Computed values

Crystal	Space group	System	Theory	Remark	Result	expt.
TiNi2	Fd-3m	+1.6% uniaxial strain along [001]	DFT-r2SCAN	-	volume per atom 12.3 Å3/atom	-
MgZn2CdTe4	Pm	-	DFT-r2SCAN	-	calculated minimum direct band gap 1.795 eV	-
HfTiSi	I4/mmm	-	r²SCAN+SOC	-	volume per atom 17.0 Å3/atom	-
Fe3Mo3Ge2	R32	-	r²SCAN+rVV10	-	electronic density of states near the Fermi level (within about 0.4 eV) 0.692 states/eV per atom; degree of spin polarisation around EF 5.98 %; maximum local spin moment 2.579 Bohr magnetons	-
Al3 Hf2 Mn2	P6/mmm	-	DFT-r2SCAN	not the ground state	electronic density of states near the Fermi level (within about 0.4 eV) 0.668 states/eV per atom; degree of spin polarisation around EF 15.29 %; highest zone-center phonon frequency of the computed cell 510.7 1/cm; maximum local spin moment 3.756 Bohr magnetons	-
Al3BN4	P-43m	at 6 GPa	RS-DDH	-	calculated minimum direct band gap 5.187 eV	-
NbZn2Ga	P4/mmm	-0.75% uniaxial strain along [100]	DFT-HSE06	-	minimum optical phonon frequency ω_min at the Γ point (imaginary modes negative) 155.5 1/cm	-
monoclinic cobalt diarsenide	-	-	DFT-PBEsol	-	minimum optical phonon frequency ω_min at the Γ point (imaginary modes negative) 101.5 1/cm; lattice thermal conductivity at 300 K, averaged over x, y and z 27.85 W/(m K); direction-averaged lattice contribution to the thermal conductivity at 300 K with every element isotopically pure 27.85 W/(m K)	thermal conductivity 11.7 W/(m K) (polycrystal, 300 K, total thermal conductivity)
half-Heusler VRuSb	-	-	DFT-PBEsol	-	formation energy -0.21 eV atom⁻¹	-
Al1 Hg1 Sb1 Te1	R3m	-	DFT (LDA)	-	electron band mass 0.04 mₑ	-
Al1 F4 Ga3 Se4	P3m1	-	rVV10	-	volume per atom 21.9 Å3/atom	-
Au2 Cr1 Fe1 Pd8	Fmmm	-	AM05	not the ground state	electronic density of states near the Fermi level (within about 0.4 eV) 1.098 states/eV per atom; degree of spin polarisation around EF 7.51 %; maximum local spin moment 3.368 Bohr magnetons	-
Al1 In1 N3 Sc1	P3m1	biaxially strained by +1% in the (0001) plane	QSGW	-	calculated minimum direct band gap 4.040 eV	-
ordered Sn₀.₂₅Ge₀.₇₅Te	Pm3̄m	-	DFT (LDA)	-	volume per atom 26.6 Å3/atom	-
LaInCN2O2	P3m1	-	DFT (LDA)	-	orientationally averaged electronic relative permittivity εr,∞ 4.852; polarization-averaged long-wavelength refractive index 2.203; optical birefringence (extraordinary minus ordinary) 0.367	-
Al1 Co3 Ti2	P4/mmm	-	DFT-PBEsol	-	volume per atom 12.3 Å3/atom	-
RbBeCl3	Cmc21	-	r²SCAN+D3(BJ)	doubtful: it includes the strain energy of another functional's geometry	formation energy -1.97 eV atom⁻¹	-
Ca2NF	Fd-3m	-	DD-r²SCANH	-	calculated VBM–CBM gap 3.87 eV	-
Cl3 Li7 O2	I4/mmm	-	DFT-HSE06	-	calculated VBM–CBM gap 6.58 eV	-
InGa2P2As	I-4m2	+2.4% biaxial strain in the (001) plane	PET-OMat-S (machine-learned potential)	-	volume per atom 24.2 Å3/atom	-
AgCuGa2Se4	I-4	at 4 GPa	PET-OMAD-S+D3(BJ) (machine-learned potential)	-	volume per atom 21.0 Å3/atom	-
O6 Sb1 Te1 Tl1	P312	biaxially strained by +2% in the (0001) plane	DFT-PBEsol	-	volume per atom 16.9 Å3/atom	-
In2O3	C2/m	+1.5% uniaxial strain along [100]	DFT-HSE06	-	calculated minimum direct band gap 2.253 eV; energy relative to the unstrained structure 0.790 meV per atom; uniaxial stress (+ tensile, − compressive) 1.354 GPa	unstrained In2O3 (Ia-3): band gap 2.6 eV
thortveitite-type indium disilicate	-	uniaxial [010] strain of -2.4%, laterally clamped	DFT-PBEsol	-	energy relative to the unstrained structure 4.791 meV per atom; uniaxial stress (+ tensile, − compressive) -5.356 GPa	-